DFT results

SnBr2 (Pnma), -3% uniaxial strain along [001] | DD-r²SCANH | calculated direct gap Eg,dir: 3.624 eV [experimental value: unstrained SnBr2 (Pnma): band gap = 3.4 eV]
Al2SeSCl2 (Pm), +2.4% uniaxial strain along [010], other dimensions held | r²SCAN+D3(BJ) | calculated direct gap Eg,dir: 4.008 eV
Hg3BeS4 (Amm2) | DFT (r2SCAN) | calculated direct gap Eg,dir: 0.521 eV
Pb3STe2 (Immm, No. 71), biaxially strained by -1.5% in the (010) plane | DFT (LDA) | calculated direct gap Eg,dir: 0.368 eV
BeZn3Te4 (I-42m) | vdW-DF3-opt1 | calculated direct gap Eg,dir: 1.756 eV
chalcopyrite silver indium telluride | PBEsol+D3 | calculated direct gap Eg,dir: 0.176 eV [experimental value: smallest direct gap = 1.12 eV (300 K, absorption)]
Cs2TlAlCl6 (Fm-3m, No. 225) | DFT (LDA) | calculated direct gap Eg,dir: 3.765 eV
SbPS2Se2 (P1, No. 1) | GW (G₀W₀@r²SCAN) | calculated direct gap Eg,dir: 1.960 eV
Sn5Se4Te (Immm, No. 71) | vdW-DF2 | calculated direct gap Eg,dir: 0.204 eV [experimental value: SnSe0.8Te0.2 (alloy, Pnma): optical gap = 0.6 eV (298 K, Te content approximately 20%, near solubility limit)]
Cd2Pb4I11Br (Pm, No. 6) | DFT (LDA) | calculated direct gap Eg,dir: 1.711 eV
TlVF8 (Amm2, No. 38), +2% uniaxial deformation along [001], cell otherwise fixed | hybrid DFT (HSE06) | calculated direct gap Eg,dir: 4.113 eV | E(ε) − E(0): 0.698 meV atom⁻¹ | axial stress under uniaxial loading (tensile positive): 1.464 GPa
NiAs-type magnesium telluride, biaxially strained by +3% in the (0001) plane | M06-SX | calculated direct gap Eg,dir: 2.365 eV | hole effective mass mh* harmonically averaged over directions: 0.295 mₑ | E(ε) − E(0): 15.28 meV atom⁻¹ | avg. in-plane stress (+ = tension): 3.028 GPa [experimental value: unstrained MgTe (F-43m): band gap = 3.6 eV]